formula	space group	case	method	remark	result	measured
Pb5TeO8	P21/c	-	HSE06 hybrid DFT	-	enthalpy of formation -1.08 eV atom⁻¹	-
Y2Zr2N3 (yttrium zirconium nitride)	C2/m	Cl in an interstitial position	r2SCAN meta-GGA	with one N atom pushed out of its site	effective volume of one added chlorine atom 6.9 Å³	-
Ag4Bi2O5 (silver bismuth oxide)	Pnna	-	HSE06 hybrid DFT	-	net magnetic moment μ 0.00 μ_B/atom	-
Ga2GeO5	Cmcm	(011) surface	r2SCAN meta-GGA	-	surface energy 1.14 J/m2	-
2H-WS2	-	W-site Nb	a hydrogen-like model (on r2SCAN+rVV10's band mass)	a hydrogen-like estimate	defect acceptor level above the valence band edge 0.09 eV; deepest defect level measured from the nearest band edge 0.09 eV	-
NdTa3O9 (neodymium tantalum oxide)	P2_1/m	-	r2SCAN meta-GGA	-	volume per atom 12.9 Å3/atom	volume 12.79 Å³/atom (diffraction)
Ba3Ta2O8 (barium tantalum oxide)	R-3m	(01-12) surface	r2SCAN meta-GGA	-	surface energy 0.64 J/m2	-
RbK3Li12Si4O16	I4/m	-	r2SCAN meta-GGA	-	r2SCAN high-frequency relative permittivity 2.60	-